Simulation summary

LDA run on MgCdZnSe3(10-10) surface (P63mc), 3.6 Å thick film finished: theoretical Eg = 2.3 eV
PET-OMat-S (machine-learned potential) run on ScGeTe(100) surface (P4/nmm), 17.2 Å thick film finished: surface formation energy = 0.9 J/m^2
BLYP run on La4Ir3RhAu2 (Cm) (remark: doubtful: it includes the strain energy of another functional's geometry) finished: mixing energy relative to La2Rh2Au and La2Ir2Au in the Cmmm structure = -1.903 meV/atom
PBEsol run on Sc2TiB6(10-10) surface (P6/mmm), 4.6 Å thick film finished: electronic density of states near the Fermi level (within about 0.2 eV) = 0.436 states/eV per atom
PBEsol run on MnCo2Ga8 (Cmmm) finished: electronic density of states near the Fermi level (within about 0.4 eV) = 0.580 states/eV per atom, degree of spin polarisation around EF = -15.98 %, isotropic shear modulus μ (Hill approximation) = 55.09 GPa, VRH-averaged elastic modulus E = 141.3 GPa, maximum local spin moment = 0.932 μB, Poisson's ratio (Voigt–Reuss–Hill average) = 0.283
PBEsol run on delafossite ScCuO2 (R-3m), Fe substituting for Cu, substitution level 1/7 finished: net spin magnetisation per cell = 3 μB, maximum local spin moment = 2.646 μB
LDA run on Bi2TeSe2 (Cm) finished: average volume per atom = 30 Å³/atom [measured: Bi2TeSe2 (R-3m): volume = 29.43 Å³/atom (diffraction)]
PBEsol+DMFT run on Y2NiAs2 (P63/mmc) finished: largest local d moment surviving at long times in the paramagnet = 0.029 μB, instantaneous d-shell moment (maximum over sites) = 0.958 μB, quasiparticle mass enhancement = 1.104
r²SCAN+SOC run on Mn2Ga2Si(0001) surface (P-3m1), 10.0 Å thick film finished: surface formation energy = 1.5 J/m^2
PBEsol run on RbErO2(11-20) surface (R-3m), 6.9 Å thick film finished: ionization potential = 2.7 eV
HSE06 run on 2H-BaNiO3 (P63/mmc), Se substituting for Ni, 1 in 6 (remark: doubtful: it includes the strain energy of another functional's geometry) finished: substitution energy E_sub = -0.4 eV
r2SCAN run on InSn3Te4 (P4/mmm), Ga substituting for Sn (site 1 of 2), substitution level 1/12 (remark: doubtful) finished: substitution energy E_sub = 0.1 eV
HSE03 run on Ti2IrGe2 (P4/mnc), (100) surface, 9.6 Å film finished: work function = 4.0 eV
LAK run on Y6NiSiGe (P-6) finished: theoretical Eg = 0.0 eV
r²SCAN+SOC run on Nb3Zn (Pm-3n), neutral Zn vacancy, 32-atom cell, Nb-rich (remark: doubtful: it includes the strain energy of another functional's geometry) finished: formation energy = 3.1 eV
LDA run on Y3BiO4Se2 (Amm2) finished: electron band mass = 0.93 m_0
HSE06 run on KCdFBrCl (Pm) finished: heat of formation = -1.8 eV per atom
LDA run on Ge3As2P (C2/m), 2D form, N = 2 layers finished: theoretical Eg = 0.9 eV
r2SCAN run on Hf2Mo3Si4 (P21/c), (010) surface, 13.4 Å film finished: surface formation energy = 2.4 J/m^2
r2SCAN run on Co3Cu5 (R-3m), Pd substituting for Cu (next to 6 Co and 6 Cu), 20% Pd finished: electronic density of states near the Fermi level (within about 0.4 eV) = 0.624 states/eV per atom, degree of spin polarisation around EF = -54.24 %, net spin magnetisation per cell = 5.723 μB, maximum local spin moment = 1.953 μB
HISS run on Ti2Pd, (101)-oriented film, ca. 12 Å thick, outermost titanium exchanged for hafnium finished: work function = 3.3 eV
r2SCAN run on K2CdO2 (Pbcn), Sr substituting for K, substitution level 1/16 finished: a-axis length = 9.957 Å, cell parameter along the b axis = 6.184 Å, c-axis length = 6.223 Å, ⟨d⟩ from the doped site to its 4 NNs = 2.461 Å, volume change per atom = 0.437 %
HSE06 run on C54 TiSi2 (Fddd), Mo substituting for Si, substitution level 1/24 finished: substitution energy E_sub = 1.8 eV
WC run on willemite-II Si3N4, neutral N vacancy defect, calculated in a cell of 28 atoms finished: net spin magnetisation per cell = 1 μB, maximum local spin moment = 0.103 μB